First-principles data

hexagonal VB$_{2}$, point defect Al$_{\mathrm{V}}$, site fraction 1/8 by rMS-RPBEl => density of electronic states g(E) within roughly 0.4 eV on either side of the Fermi level 0.373 states/eV per atom
MgLa$_{2}$Co$_{2}$ (101) in P4/mbm, no. 127, t$_{film}$ = 8.7 Å by OFR2 => work function φ 2.41 eV
Y$_{2}$FeC$_{2}$ in C2/m, no. 12 by r2SCAN+rVV10 => net magnetic moment μ 0.31 μ_B/atom
MoCrAs$_{3}$P in Cm, no. 8 by r2SCAN+rVV10 => formation enthalpy -0.24 eV atom⁻¹
spinel Mg$_{2}$GeO$_{4}$ by revTPSS => atomic volume 10.1 Å^3/atom [expt.: volume = 10.01 Å³/atom (diffraction)]
ScCoPtGa in F$\bar{4}$3m, no. 216 by PET-OMat-S (machine-learned potential) => atomic volume 15.1 Å^3/atom
NbCuSn in Pnma, (010) surface, 7.8 Å film by r2SCAN+D3(BJ)-ATM => density of electronic states g(E) within roughly 0.2 eV on either side of the Fermi level 0.509 states/eV per atom
Cs$_{2}$SrCdAs$_{2}$ in P$\bar{4}$m2, no. 115, point defect P$_{\mathrm{As}}$, site fraction 1/16 by HSE06 => theoretical maximum gap around the Fermi energy 1.237 eV, theoretical ε(lowest unoccupied) − ε(highest occupied) 1.237 eV
KLi$_{7}$O$_{4}$ in P$\bar{4}$3m, no. 215 by PBEsol => formation enthalpy -1.56 eV atom⁻¹
Ta$_{10}$Ge$_{7}$ in P$\bar{3}$1m, no. 162, point defect Zn$_{\mathrm{Ge}}$ (6-fold site), site fraction 1/14 by r2SCAN+SOC => density of electronic states g(E) within roughly 0.4 eV on either side of the Fermi level 0.416 states/eV per atom
Sc$_{2}$CdSnO$_{6}$ in R3, no. 146, neutral point defect Vac$_{\mathrm{Cd}}$, 40-atom supercell by HSE06 => theoretical maximum gap around the Fermi energy 3.314 eV, theoretical ε(lowest unoccupied) − ε(highest occupied) 0.133 eV, total magnetic moment per cell 2 Bohr magnetons, largest atomic spin magnetic moment 0.436 Bohr magnetons
MoRh$_{2}$ in P2$_{1}$/m, no. 11 by r²SCAN => atomic volume 14.2 Å^3/atom
AuAlS$_{2}$ (110) in P2/c, no. 13, t$_{film}$ = 12.6 Å by HISS => ionization potential (IP) 6.86 eV
BaZn2AsSb in P4/nmm, (100) surface, 9.7 Å film by PBEsol => surface energy σ 0.54 J/m2
Be3N2 in P63/mmc by HSE06 => atomic volume 6.7 Å^3/atom [expt.: Be3N2 (Ia-3): volume = 6.75 Å³/atom (diffraction)]
Ca5Sn2Sb in Fmmm, In substituting for Sn, 1 in 8 by r2SCAN+SOC (remark: doubtful: it includes the strain energy of another functional's geometry) => substitution energy E$_{sub}$ 0.80 eV